formula	symmetry	system	method	mean atomic volume [Å³/atom]	observed
In2AlN3	P3m1	+0.5% uniaxial strain along [0001]	PBEsol	13.8	-
LaCoNb2O7Br	P4/mmm	-1.5% biaxial strain in the (001) plane	PET-OMat-S (machine-learned potential)	15.2	-
RuTa	P4/mmm, No. 123	+0.5% biaxial strain parallel to (100)	r2SCAN	15.9	unstrained RuTa (P4/mmm): volume = 15.79 Å³/atom (diffraction)
Sr6AsP2At3	C2/m	C2/m order with 33% unlike pairs	r2SCAN	36.5	-
Ag7Cu3	C2/m	-	r2SCAN	15.6	-
PtPdGe	P6₃mc, No. 186	+1.2% biaxial strain parallel to (0001)	MACE-MPA-0 (machine-learned potential)	16.3	-
GaIn₃As₂Sb₂	Pmm2, No. 25	-	r2SCAN	30.3	-
AlRhU	P6̄2m, No. 189	uniaxial strain ∥ [0001]: +1.5%	r2SCAN	18.8	unstrained AlRhU (P-62m): volume = 18.79 Å³/atom (diffraction)